Computed values

1. PdNi3B2 (Fmm2): DFT-r2SCAN average volume per atom 9.4 Å3/atom
2. CS₂ (No. 167), under 1 GPa pressure: r2SCAN+D4 calculated E_gap 3.10 eV
3. Si₄CSn₃ (No. 25), -2% isotropic strain within the (001) plane: TM calculated E_gap 0.00 eV
4. NbWS5 (P21/m): DFT-HSE06 density of states N(E) averaged over approximately E_F ± 0.4 eV 0.091 states/eV per atom
5. Tl₂SeCl₄Br₂ (No. 139): DFT (LDA) average volume per atom 25.5 Å3/atom
6. Pb₂Zn₃S₂Se₃ (No. 44): DFT-HSE06 calculated E_gap 0.69 eV
7. Zr₃Co₃Zn₂Hg (No. 38), -4.5% biaxial strain parallel to (001), zero out-of-plane strain: DFT-r2SCAN density of states N(E) averaged over approximately E_F ± 0.4 eV 0.645 states/eV per atom, spin polarization near the Fermi level -9.78 %, highest spin moment of any atom 1.403 μ_B
8. LaNiSn₂ (No. 63): MS-PBEl (remark: doubtful: it includes the strain energy of another functional's geometry) E_f -0.73 eV per atom
9. Cd₄SnSe₂Te₃ (No. 44), using the Pb₄SnSe₂Te₃ cell parameters: DFT-r2SCAN average nearest-neighbour interatomic distance 2.835 Å, average distance from the Cd site to its 6 nearest neighbors 3.221 Å
10. KNp₂Te₆ (No. 71), +3% biaxial strain parallel to (001), zero out-of-plane strain: r2SCAN+SOC (remark: doubtful: the k-mesh, or the interpolation on it, may be too coarse) highest spin moment of any atom 3.351 μ_B
11. CsCrSb₂S₇ (No. 5): DFT-PBEsol harmonic average of the effective mass of holes over crystal directions 3.364 m_e, highest spin moment of any atom 2.635 μ_B
12. Ir₂Si (No. 225): LDA (VWN) calculated E_gap 0.00 eV
13. La5YSe4 (I4/m): DFT-r2SCAN density of states N(E) averaged over approximately E_F ± 0.2 eV 0.893 states/eV per atom
14. In₃Al₂Sb₃As₂ (No. 8): DFT-PBEsol average volume per atom 29.5 Å3/atom
15. Ga3Sc5N7P (P3m1): revPBE0 calculated smallest direct gap 1.370 eV
16. Co₅CuTi₆ (No. 65), using the Co₅CuAl₆ cell parameters: HISS calculated E_gap 0.00 eV
17. cyclododecasulfur (S): optB88-vdW calculated smallest direct gap 2.327 eV
18. Lu₂SeO₅ (No. 39): r2SCAN+D3(BJ) E_f -2.76 eV per atom
19. ordered In₀.₅Ga₀.₅Se (No. 156): r2SCAN+D3(BJ) average electron effective mass 0.13 m_e
20. Cl (Cmce), at 6 GPa: r2SCAN+D3(BJ) average volume per atom 20.3 Å3/atom; vs measured: Cl (Cmce) at ambient pressure: volume 28.35 Å³/atom (100 K, diffraction)
21. CaCN₂ (No. 122): DFT-PBEsol average volume per atom 19.0 Å3/atom; vs measured: CaCN2 (R-3m): volume 14.54 Å³/atom (diffraction)
22. cubic double perovskite Sr₂CrNbO₆, AFM, alternating (111) planes: DFT-HSE06 highest spin moment of any atom 2.791 μ_B
23. Ni₃Bi (No. 139): DFT-PBEsol Θ_D (elastic) 256.8 K
24. TaCoTe2 (P21/c): GAM density of states N(E) averaged over approximately E_F ± 0.4 eV 0.756 states/eV per atom
25. A15 Zr₃Au (No. 223), +3% biaxial strain parallel to (111), zero out-of-plane strain: EAM (force field) total energy per atom referenced to zero strain 25.12 meV/atom, mean in-plane stress (negative in compression) 5.291 GPa
26. Ti₂Nb₂CoAl₇ (No. 44): DFT-PBEsol average volume per atom 15.1 Å3/atom
27. Rb₂WBr₆ (No. 225): DFT-HSE06 density of states N(E) averaged over approximately E_F ± 0.2 eV 1.166 states/eV per atom
28. Li₂MgCl₄ (No. 65): DFT-r2SCAN average volume per atom 19.2 Å3/atom
29. Ba2SrTi3O9 (Amm2), -4.5% biaxial strain in the (010) plane: MACE-MPA-0 (machine-learned potential) average volume per atom 12.2 Å3/atom
30. Na₃TaF₈ (No. 15): DFT-r2SCAN d_min(F–first shell) 1.992 Å, maximum first-shell F–neighbour separation r_max 2.526 Å
31. Hf₃Co₄Al (No. 166), using the Hf₃Ru₄Al cell parameters: rev-vdW-DF2 magnetic moment per atom 0.38 μ_B/atom
32. Ta₄Mo₃ (No. 139), -1% axial strain in the [100] direction: DFT-r2SCAN R at 589 nm 53.97 %, refractive index at 589 nm 3.370, optical extinction coefficient at a wavelength of 589 nm 3.192, refractive index at 193 nm 1.221, optical extinction coefficient at a wavelength of 193 nm 3.350